{"formula": "Sc2In2P3F3", "sg": "C2", "case": "+1.5% uniaxial strain along [010]", "xc": "evGW0@r2SCAN", "calculated band gap [eV]": 1.5}
{"formula": "LuZrInAl", "sg": "P4mm", "xc": "GGA-PBEsol", "density of states within about 0.2 eV of the Fermi level [states/eV per atom]": 0.935, "mean Fermi velocity [10⁵ m/s]": 3.134}
{"formula": "tetragonal Ti4AgAl5", "sg": "P4/mmm, #123", "case": "+0.8% uniaxial strain along [001]", "xc": "GGA-PBEsol", "density of states within about 0.2 eV of the Fermi level [states/eV per atom]": 0.747, "energy relative to the unstrained cell [meV/atom]": 0.307, "uniaxial stress, positive in tension [GPa]": 0.677}
{"formula": "monoclinic Cu2CdSnSeTe3", "sg": "Cm, #8", "case": "-3% uniaxial strain along [100]", "xc": "r²SCAN", "volume [Å³/atom]": 28}
{"formula": "orthorhombic AgCuS", "sg": "Cmcm, #63", "case": "-1% biaxial strain in the (001) plane", "xc": "DFT-LDA", "calculated band gap [eV]": 0.1, "lab value": "unstrained AgCuS (room-temperature orthorhombic (beta), Cmc21): band gap 0.9 eV (optical diffuse reflectance)"}
{"formula": "orthorhombic Ta3W2Ru", "sg": "Cmmm, #65", "xc": "PET-OMat-S (machine-learned potential)", "volume [Å³/atom]": 17}
{"formula": "monoclinic FePSe", "sg": "P21/c, #14", "case": "-1.5% uniaxial strain along [001]", "xc": "HSE", "calculated smallest direct gap [eV]": 1.437, "hole mass (harmonic mean over directions) [m_e]": 1.330, "energy relative to the unstrained cell [meV/atom]": 3.814, "uniaxial stress, positive in tension [GPa]": -5.720}
{"formula": "rhombohedral ZnTiCl6", "sg": "R-3, #148", "xc": "PET-MAD-S 1.6 (machine-learned potential)", "formation energy [eV/atom]": -1.6}
{"formula": "CuAu-I-type PtMn", "case": "+3% biaxial strain in the (100) plane, other dimensions held", "xc": "GGA-PBEsol", "largest spin moment on one atom [μB]": 3.677, "energy relative to the unstrained cell [meV/atom]": 34.42, "mean in-plane stress, positive in tension [GPa]": 12.33, "lab value": "unstrained PtMn (P4/mmm): ordered moment 4.3 μB (for Mn, neutron diffraction)"}
{"formula": "tetragonal Ru2NiCuAl2", "sg": "P4mm, #99", "case": "at 10 GPa", "xc": "r²SCAN", "change in volume [%]": -4.269}
{"formula": "orthorhombic Ba4NiAgO8", "sg": "Cmmm, #65", "xc": "DFT-LDA", "density of states within about 0.4 eV of the Fermi level [states/eV per atom]": 0.841, "spin polarisation near the Fermi level [%]": -18.48, "largest spin moment on one atom [μB]": 0.329}
{"formula": "CdSn5O6", "case": "2D sheet, -1.6% biaxial strain in its plane", "xc": "r²SCAN", "mean distance to the nearest neighbour [Å]": 2.161, "height between the outermost atoms [Å]": 2.425, "shortest distance from Cd to its first shell of neighbours [Å]": 2.168, "longest distance from Cd to its first shell of neighbours [Å]": 2.222}